Simulation summary

hexagonal LaLi3O3 [P63/mmc] | DFT-HSE06 | calculated energy gap 3.56 eV
rhombohedral InSe [R-3m] | DD-r2SCANH with spin-orbit coupling | calculated energy gap 1.40 eV; vs experiment: InSe (γ, R3m): band gap 1.29 eV
cubic Ba4Pt [Im-3m] | DFT-r2SCAN | calculated energy gap 0.00 eV
orthorhombic CdO3Sn | DFT-HSE06 | calculated energy gap 2.61 eV; vs experiment: band gap 3.0 eV (powder)
triclinic Ag2Mo2O7 | DD-RSH-CAM with spin-orbit coupling | calculated energy gap 4.03 eV; vs experiment: band gap 2.63 eV (diffuse reflectance)
tetragonal O4ReTl [I41/a] | HSE06+D3 | calculated energy gap 4.54 eV
hexagonal NaPd2S3 [P63mc] | r2SCAN+rVV10 | calculated energy gap 1.13 eV
tetragonal InNaPd4Si [P4/mmm] | DFT-PBEsol | calculated energy gap 0.00 eV
hexagonal CaCuRhZn3 [P-6m2] | DFT-r2SCAN | calculated energy gap 0.00 eV
rhombohedral HNaS [R3m] | r2SCAN+rVV10 | calculated energy gap 3.92 eV
Ba2Ti3O8 [P4bm] | DFT-r2SCAN | calculated energy gap 4.22 eV
β-BiI [C2/m] | DFT-HSE06 | calculated energy gap 1.25 eV; vs experiment: band gap 0.14 eV (ARPES on cleaved)
monoclinic Ca4Cl5Sb [C2/m] | DFT-HSE06 | calculated energy gap 1.85 eV
hexagonal Cl13Li4Na3Zn3 [P63] | DFT-HSE06 | calculated energy gap 5.92 eV
trigonal AgCuNi2Sn4 [P-3m1] | DFT-r2SCAN | calculated energy gap 0.00 eV
trigonal Be2C2Th [P-3m1] | HSE06+D3 | calculated energy gap 0.64 eV
Na2TlAgBr4 [P4/mmm] | optB86b-vdW | calculated energy gap 0.00 eV
orthorhombic GeNbPd [Pnma] | DFT-r2SCAN | calculated energy gap 0.00 eV
rhombohedral Bi4O12Ti3 [R3] | evGW0 | calculated energy gap 4.44 eV; vs experiment: Bi4O12Ti3 (phase not stated): band gap 3.1 eV
Sc2ZrN3 [P4/nmm] | DFT-r2SCAN | calculated energy gap 0.00 eV
tetragonal AlInNa2S4 [I-4] | r2SCAN+rVV10 | calculated energy gap 3.21 eV
orthorhombic Ca2NiO4 [Pbam] | r2SCAN+U | calculated energy gap 0.98 eV
trigonal I2SiTh2 [P-3m1] | rev-vdW-DF2 | calculated energy gap 0.00 eV
Be4SbI5 [Pmm2] | DFT-HSE06 | calculated energy gap 2.30 eV